Experimentally, CaMgSiO4 (Pnma) has a thermal conductivity of 3.31 W/(m K) (polycrystal, 98.3% dense, 308 K, steady state on a machined disk). According to Boltzmann equation in the hybrid HSE06, monticellite (calcium magnesium orthosilicate) (temperature: 300) has an average κ_L at 300 K (HSE06, BTE) of 5.97 W/(m·K), a phonon thermal conductivity κ_ph in the direction where it is lowest, from the Boltzmann equation with HSE06 at 300 K of 4.44 W/(m·K), a κ_ph anisotropy ratio (max/min, 300 K, HSE06-BTE) of 1.52, a mean frequency-normalised phonon linewidth at 300 K from HSE06 Boltzmann transport of 1.74 % and a relative coherence contribution to the lattice thermal conductivity at 300 K (BTE, HSE06) of 7.37 %.
According to Boltzmann equation in the hybrid HSE06, TiCu₄Te₄ in No. 215 (temperature: 300) has an average κ_L at 300 K (HSE06, BTE) of 3.37 W/(m·K), a phonon thermal conductivity κ_ph in the direction where it is lowest, from the Boltzmann equation with HSE06 at 300 K of 3.37 W/(m·K), a κ_ph anisotropy ratio (max/min, 300 K, HSE06-BTE) of 1.00, a mean frequency-normalised phonon linewidth at 300 K from HSE06 Boltzmann transport of 2.02 % and a relative coherence contribution to the lattice thermal conductivity at 300 K (BTE, HSE06) of 2.71 %.
According to Boltzmann equation in the hybrid HSE06, Cu2ZnSnSeS3 in Cm (temperature: 300) has an average κ_L at 300 K (HSE06, BTE) of 7.38 W/(m·K), a phonon thermal conductivity κ_ph in the direction where it is lowest, from the Boltzmann equation with HSE06 at 300 K of 6.59 W/(m·K), a κ_ph anisotropy ratio (max/min, 300 K, HSE06-BTE) of 1.31, a mean frequency-normalised phonon linewidth at 300 K from HSE06 Boltzmann transport of 2.63 % and a relative coherence contribution to the lattice thermal conductivity at 300 K (BTE, HSE06) of 1.60 %.
According to Boltzmann equation in the hybrid HSE06, ZnInGaO₄ (IGZO) in No. 160 (temperature: 300) has an average κ_L at 300 K (HSE06, BTE) of 22.73 W/(m·K), a phonon thermal conductivity κ_ph in the direction where it is lowest, from the Boltzmann equation with HSE06 at 300 K of 17.53 W/(m·K), a κ_ph anisotropy ratio (max/min, 300 K, HSE06-BTE) of 1.44, a mean frequency-normalised phonon linewidth at 300 K from HSE06 Boltzmann transport of 1.40 % and a relative coherence contribution to the lattice thermal conductivity at 300 K (BTE, HSE06) of 1.00 %.
At the Boltzmann equation in the hybrid HSE06 level, YHS in No. 187 (temperature: 300) shows an average κ_L at 300 K (HSE06, BTE) of 28.75 W/(m·K), a phonon thermal conductivity κ_ph in the direction where it is lowest, from the Boltzmann equation with HSE06 at 300 K of 23.85 W/(m·K), a κ_ph anisotropy ratio (max/min, 300 K, HSE06-BTE) of 1.31, a mean frequency-normalised phonon linewidth at 300 K from HSE06 Boltzmann transport of 0.40 % and a relative coherence contribution to the lattice thermal conductivity at 300 K (BTE, HSE06) of 0.00 %.
According to Boltzmann equation in the hybrid HSE06, Cu₂SrO₂ in No. 141 (temperature: 300) has an average κ_L at 300 K (HSE06, BTE) of 2.30 W/(m·K), a phonon thermal conductivity κ_ph in the direction where it is lowest, from the Boltzmann equation with HSE06 at 300 K of 2.22 W/(m·K), a κ_ph anisotropy ratio (max/min, 300 K, HSE06-BTE) of 1.10, a mean frequency-normalised phonon linewidth at 300 K from HSE06 Boltzmann transport of 7.57 % and a relative coherence contribution to the lattice thermal conductivity at 300 K (BTE, HSE06) of 15.32 %.
According to Boltzmann equation in the hybrid HSE06, TiRb₂Si₃O₉ in No. 176 (temperature: 300) has an average κ_L at 300 K (HSE06, BTE) of 2.57 W/(m·K), a HSE06 lattice thermal conductivity along the least conductive direction at 300 K of 2.24 W/(m·K), a κ_ph anisotropy ratio (max/min, 300 K, HSE06-BTE) of 1.44, a mean frequency-normalised phonon linewidth at 300 K from HSE06 Boltzmann transport of 2.47 % and a relative coherence contribution to the lattice thermal conductivity at 300 K (BTE, HSE06) of 21.96 %.
At the Boltzmann equation in the hybrid HSE06 level, Rh₂TeO₆ in No. 58 (temperature: 300) shows an average κ_L at 300 K (HSE06, BTE) of 31.89 W/(m·K), a phonon thermal conductivity κ_ph in the direction where it is lowest, from the Boltzmann equation with HSE06 at 300 K of 25.38 W/(m·K), a κ_ph anisotropy ratio (max/min, 300 K, HSE06-BTE) of 1.64, a mean frequency-normalised phonon linewidth at 300 K from HSE06 Boltzmann transport of 0.60 % and a relative coherence contribution to the lattice thermal conductivity at 300 K (BTE, HSE06) of 2.00 %.
At the Boltzmann equation in the hybrid HSE06 level, CaV₂O₆ (calcium metavanadate) in No. 12 (temperature: 300) (remark: relaxed again to an a axis 10% longer than its try's) shows an average κ_L at 300 K (HSE06, BTE) of 3.57 W/(m·K), a phonon thermal conductivity κ_ph in the direction where it is lowest, from the Boltzmann equation with HSE06 at 300 K of 1.77 W/(m·K), a κ_ph anisotropy ratio (max/min, 300 K, HSE06-BTE) of 3.33, a mean frequency-normalised phonon linewidth at 300 K from HSE06 Boltzmann transport of 3.79 % and a relative coherence contribution to the lattice thermal conductivity at 300 K (BTE, HSE06) of 11.73 %.
At the Boltzmann equation in the hybrid HSE06+D3 level, AlSiTe₃ in No. 162 (temperature: 300) shows an average κ_L at 300 K (HSE06, BTE) of 5.47 W/(m·K), a phonon thermal conductivity κ_ph in the direction where it is lowest, from the Boltzmann equation with HSE06 at 300 K of 1.72 W/(m·K), a κ_ph anisotropy ratio (max/min, 300 K, HSE06-BTE) of 4.26, a mean frequency-normalised phonon linewidth at 300 K from HSE06 Boltzmann transport of 1.34 % and a relative coherence contribution to the lattice thermal conductivity at 300 K (BTE, HSE06) of 2.48 %.
At the Boltzmann equation in the hybrid HSE06 level, Ga4GeSb2Te in I-42m (temperature: 300, grain: 2) shows an average κ_L at 300 K (HSE06, BTE) of 13.02 W/(m·K), a phonon thermal conductivity κ_ph in the direction where it is lowest, from the Boltzmann equation with HSE06 at 300 K of 12.04 W/(m·K), a κ_ph anisotropy ratio (max/min, 300 K, HSE06-BTE) of 1.12, a mean frequency-normalised phonon linewidth at 300 K from HSE06 Boltzmann transport of 0.73 %, a relative coherence contribution to the lattice thermal conductivity at 300 K (BTE, HSE06) of 0.70 % and an average lattice thermal conductivity at 300 K for a grain size of 2 nm (BTE, HSE06) of 0.671 W/(m·K).
According to Boltzmann equation in the hybrid HSE06, Na2ZnSnS4 in I-4 (temperature: 300) has an average κ_L at 300 K (HSE06, BTE) of 2.20 W/(m·K), a phonon thermal conductivity κ_ph in the direction where it is lowest, from the Boltzmann equation with HSE06 at 300 K of 2.01 W/(m·K), a κ_ph anisotropy ratio (max/min, 300 K, HSE06-BTE) of 1.14, a mean frequency-normalised phonon linewidth at 300 K from HSE06 Boltzmann transport of 3.87 % and a relative coherence contribution to the lattice thermal conductivity at 300 K (BTE, HSE06) of 9.63 %.